First-principles data

- ErTiSi [P4/nmm, no. 129]: DFT-PBEsol density of electronic states g(E) within roughly 0.2 eV on either side of the Fermi level 3.044 states/eV per atom, spin polarization around the Fermi energy -66.24 %, largest atomic spin magnetic moment 2.571 μB [observed: ordered moment 8.4 μB (for Er, 2 K, neutron powder diffraction)]
- ZrWSi, (001)-oriented slab, thickness t ≈ 8 Å (ordered-cell indices), Hf substitution at the outermost Zr sites: MS1 density of electronic states g(E) within roughly 0.2 eV on either side of the Fermi level 0.605 states/eV per atom
- ScPtIn2(100) slab [I4/mmm, no. 139], thickness t = 6.7 Å: DFT-PBEsol (remark: doubtful) density of electronic states g(E) within roughly 0.2 eV on either side of the Fermi level 0.750 states/eV per atom
- MgZr2In(100) slab [I4/mmm, no. 139], thickness t = 4.4 Å: DFT-PBEsol density of electronic states g(E) within roughly 0.2 eV on either side of the Fermi level 1.722 states/eV per atom
- RuSnSe, (010)-oriented slab, thickness ≈ 9 Å, indices referred to the ordered cell: MS1 density of electronic states g(E) within roughly 0.2 eV on either side of the Fermi level 0.575 states/eV per atom
- NbRhSb [F-43m, no. 216]: DFT-HSE06 density of electronic states g(E) within roughly 0.2 eV on either side of the Fermi level 0.550 states/eV per atom, spin polarization around the Fermi energy 93.98 %, largest atomic spin magnetic moment 0.808 μB
- Ti2VMoC4(11-20) slab [R3m, no. 160], thickness t = 6.0 Å: DFT-r2SCAN density of electronic states g(E) within roughly 0.2 eV on either side of the Fermi level 0.479 states/eV per atom
- AuIn2SnBi [P3m1], (11-20) surface, 4.5 Å film: DFT-PBEsol (remark: doubtful) density of electronic states g(E) within roughly 0.2 eV on either side of the Fermi level 0.437 states/eV per atom